Computed values

Compound	Space group	System	Theory	Result	measured
LaSc3As4Se4	Pm, No. 6	-	HSE06	computed smallest direct gap 0.904 eV	-
InGaPAs	Pmn21	-	HSE06@PBE	computed smallest direct gap 1.190 eV	-
AlGeTaO6	P4_2nm, No. 102	-	HSE06	computed smallest direct gap 3.714 eV	-
Cs2AuBi	Cmcm, No. 63	-1.5% biaxial strain in the (100) plane	GAM	computed smallest direct gap 0.702 eV	-
δ-GaSe	-	-	GW (G₀W₀@r2SCAN)	computed smallest direct gap 2.221 eV	GaSe (P63mc): band gap = 3.0 eV (film, 2 layers, 77 K, scanning tunnelling spectroscopy)
KGaTe2	I-42d, No. 122	-	CAM-B3LYP	computed smallest direct gap 4.404 eV	-
NaNbWO6	P-42_1m, No. 113	-	GW (G₀W₀@HSE06)	computed smallest direct gap 4.349 eV	-
C3H5NTe2	P-1, No. 2	on the lattice of C3H5NSe2	DD-r2SCANH	computed smallest direct gap 2.741 eV	-
Al2H2FBr3	P3m1, No. 156	-	MN12-SX	computed smallest direct gap 3.968 eV	-
3R-AgGaO2	-	-	LDA	computed smallest direct gap 2.051 eV	AgGaO2 (Pna21): band gap = 2.19 eV (powder)
AlIn3Br12	C2, No. 5	+2.4% biaxial strain in the (100) plane	HSE06+D3	computed smallest direct gap 3.818 eV; energy relative to the unstrained cell 6.360 meV/atom; mean in-plane stress, positive in tension 1.202 GPa	-
C4H10N4Se2	P-1	at 4 GPa	RS-DDH	computed smallest direct gap 4.738 eV	-
GaAl4As4Sb	Imm2, No. 44	+1.5% biaxial strain in the (001) plane, other dimensions held	HSE06	computed smallest direct gap 1.582 eV; energy relative to the unstrained cell 5.220 meV/atom; mean in-plane stress, positive in tension 2.371 GPa	-
ZrTi3O8	Pm	-2.4% uniaxial strain along [010]	HSE06	computed smallest direct gap 4.369 eV	-
Ba3SrTa2O9	P6_3/m, No. 176	+2.4% biaxial strain in the (0001) plane, other dimensions held	r2SCAN	computed smallest direct gap 4.516 eV	-
RbScI4O12	C2, No. 5	-	M06-HF	computed smallest direct gap 11.32 eV	-